Simulation summary

Task: estimate the PBE result for CoZnTe₂ [P3m1] ((112̄0) in-plane biaxial strain of -0.75%).
Answer: volume per atom 26.8 Å³/atom

Experiment gives ThO2 (Fm-3m) a highest zone-centre phonon of 466 cm⁻¹ (by Raman spectroscopy, on a single crystal).
Task: estimate the PBEsol result for PbCl2-type ThO₂ (remark: without LO-TO splitting).
Answer: maximum zone-center phonon frequency (no LO-TO splitting) 595 cm⁻¹

Q: What does PBEsol give for Na4SeSO8 [F222]?
A: The volume per atom is 13.4 Å³/atom.

Task: estimate the r²SCAN result for AgCu₂In [F4̄3m] (at a pressure of 4 GPa).
Answer: lattice parameter a 6.209 Å, density 9.707 g/cm3, average nearest-neighbor distance ⟨dNN⟩ 2.688 Å, shortest Cu–neighbor distance in the first coordination shell 2.688 Å, first-shell Cu bond distance (max.) 2.688 Å and relative volume change -3.145 %